Computed values

According to DFT-PBEsol, Ti2O3 (R3m) has a volume of 10.7 Å³ per atom. Experiment gives Ti2O3 (R-3c) a volume of 10.53 Å³/atom (diffraction). At the PET-OMat-S (machine-learned potential) level, NaLiO8Cl2 (Amm2) (+2.4% (100) biaxial strain) shows a volume of 14.2 Å³ per atom. According to vdW-DF-C09, rhombohedral moly disulfide (under an applied pressure of 2 GPa) has a volume of 16.7 Å³ per atom. In the lab, MoS2 (R3m) at ambient pressure shows a volume of 17.73 Å³/atom (diffraction). According to SevenNet-0 (machine-learned potential), Ti2YScO6 (P3m1) (under an applied pressure of 3 GPa) has a volume of 11.2 Å³ per atom. At the MACE-MPA-0 (machine-learned potential) level, Ga2AlN3 (Cm) (+0.75% (001) biaxial strain) shows a volume of 11.5 Å³ per atom. At the DFT-PBE level, Sc2LaAlO6 (R3) shows a volume of 12.3 Å³ per atom. According to DFT-r2SCAN, scandium orthotantalate (Pc) has a volume of 10.9 Å³ per atom. According to MACE-MPA-0 (machine-learned potential), HfGe2SnO8 (P-4m2) has a volume of 10.9 Å³ per atom. According to rigid-ion Morse (force field), cubic calcium titanium trioxide (optimized from a Cmmm geometry) has a volume of 11.4 Å³ per atom. Experimentally, CaTiO3 (Pnma) has a volume of 11.18 Å³/atom (diffraction). At the Stillinger-Weber (force field) level, Cd2Zn2S3Se (P3m1) (+0.5% (0001) biaxial strain) shows a volume of 23.0 Å³ per atom. According to DFT-PBEsol, InBP2 (P-3m1) has a volume of 16.3 Å³ per atom. According to DFT-PBE, Ti2W2AlC3 (P3m1) (+0.5% biaxial strain in the (0001) plane) has a volume of 12.1 Å³ per atom. According to LAK, Sn3SiC4 (P-43m) (-0.8% (001) biaxial strain) has a volume of 14.7 Å³ per atom. At the SevenNet-l3i5 (machine-learned potential) level, BaAl2ZrSe6 (I-42m) shows a volume of 24.0 Å³ per atom. At the r²SCAN+D3(BJ) level, hcp Mg (P63/mmc) shows a volume of 22.0 Å³ per atom. In the lab, Mg (P63/mmc) shows a volume of 23.24 Å³/atom (diffraction). At the DFT-PBEsol level, Cs2SiSe3 (C2/m) shows a volume of 36.1 Å³ per atom. At the MACE-MPA-0 (machine-learned potential) level, cubic aluminum monophosphide shows a volume of 20.7 Å³ per atom. According to DFT (LDA), GaBNAs (P3m1) (under an applied pressure of 1 GPa) has a volume of 13.4 Å³ per atom. According to DFT-PBE, Mg2GeSiN4 (Pc) (+0.75% [010] uniaxial strain) has a volume of 11.5 Å³ per atom. According to DFT-PBEsol, Pd5AuSn2 (Amm2) has a volume of 16.1 Å³ per atom. According to DFT-PBEsol, AlB2-type scandium diboride has a volume of 9.8 Å³ per atom. Experiment gives ScB2 (P6/mmm) a volume of 10.08 Å³/atom (diffraction). According to GFN1-xTB (tight binding), Mo3WS8 (Pmm2) (remark: doubtful: it relaxed to a cell whose proportions differ from the given one's by over 8%) has a volume of 17.6 Å³ per atom. At the PET-OMat-S (machine-learned potential) level, Cu3CoNi2P3 (Amm2) shows a volume of 11.8 Å³ per atom. At the DFT-PBEsol level, cubic CsPbF3 (Pm-3m) (-0.5% uniaxial strain along [001]) shows a volume of 22.1 Å³ per atom. When unstrained CsPbF3 (Pm-3m) is measured, the volume is 22.12 Å³/atom (diffraction).